Calculated properties

NbTaZr (space group P3m1, #156), (0001) plane strained biaxially by -3.6% by TM → volume 18.6 Å³ per atom
S₅Te₃V₃Zr (space group P3m1, #156) by r2SCAN+D3(BJ) → volume 21.2 Å³ per atom
Cu₂O₂Sr (space group I4₁/amd, #141), (001) plane strained biaxially by -1% by DFT (PBEsol) → volume 14.2 Å³ per atom
magnesium metasilicate ilmenite, (112̄0) plane strained biaxially by -3% by DFT (PBEsol) → volume 8.5 Å³ per atom [measured: unstrained MgSiO3 (R-3): volume 8.75 Å³/atom (diffraction)]
Li₃TaO₄ (trilithium tantalate) (space group Pmn2₁, #31) by SCAN+rVV10 → volume 10.8 Å³ per atom [measured: Li3TaO4 (C2/c): volume 9.43 Å³/atom (293 K, diffraction)]
Fe2PtAl3 (space group P4/mmm) by DFT (r2SCAN) → volume 12.3 Å³ per atom
BaCd2 (space group Imma) by DFT (PBEsol) → volume 30.2 Å³ per atom
ClCs₂I₃Pb (space group Immm, #71) by DFT (r2SCAN) → volume 49.9 Å³ per atom